DFT results

r²SCAN run on Ni2Mo3O8 (P63mc, hexagonal), (0001) in-plane biaxial strain of -1% (remark: doubtful: this method may have relaxed the cell to another structure than the given one) finished: density of states N(E) averaged over approximately EF ± 0.4 eV = 0.244 states/eV per atom, spin polarisation near the Fermi level = -69.28 %, highest spin magnetic moment among all atomic sites = 1.646 Bohr magnetons, strain energy = 2.637 meV per atom, mean in-plane stress σ∥ (positive = tensile) = -3.823 GPa [lab value: unstrained Ni2Mo3O8 (hexagonal, polar honeycomb M2Mo3O8 type, P63mc): ordered moment 1.47 μB (single crystal, for Ni, 2 K, single-crystal neutron diffraction)]
r²SCAN run on ZrB12 (Fm-3m), +2.4% biaxial strain in the (111) plane finished: density of states N(E) averaged over approximately EF ± 0.4 eV = 0.100 states/eV per atom, strain energy = 17.20 meV per atom, mean in-plane stress σ∥ (positive = tensile) = 14.12 GPa
HSE run on Co2Ni3Pt5Cu6 (P1, triclinic), P1 configuration, 47% heteroatomic pairs finished: density of states N(E) averaged over approximately EF ± 0.4 eV = 0.334 states/eV per atom, spin polarisation near the Fermi level = -15.53 %, highest spin magnetic moment among all atomic sites = 2.399 Bohr magnetons
DFT-LDA run on MnAuSe4 (P2/m, monoclinic), 120° spiral magnetic order finished: density of states N(E) averaged over approximately EF ± 0.4 eV = 0.523 states/eV per atom, highest spin magnetic moment among all atomic sites = 2.046 Bohr magnetons, E − E(FM start) = 72.87 meV per Mn atom
r²SCAN run on Sn6SSeTe4 (Cm), on the lattice of Zn6SSeTe4 finished: density of states N(E) averaged over approximately EF ± 0.4 eV = 0.360 states/eV per atom
GGA-PBEsol run on Co6HfZrTiSi6 (Fmm2) finished: density of states N(E) averaged over approximately EF ± 0.4 eV = 0.582 states/eV per atom
HSE run on Ag5Al7 (Amm2, orthorhombic) finished: density of states N(E) averaged over approximately EF ± 0.4 eV = 0.256 states/eV per atom
HSE06+D3(BJ) run on C18H8N4Te2 (C2/m, monoclinic), (001) in-plane biaxial strain of +1% finished: density of states N(E) averaged over approximately EF ± 0.4 eV = 0.067 states/eV per atom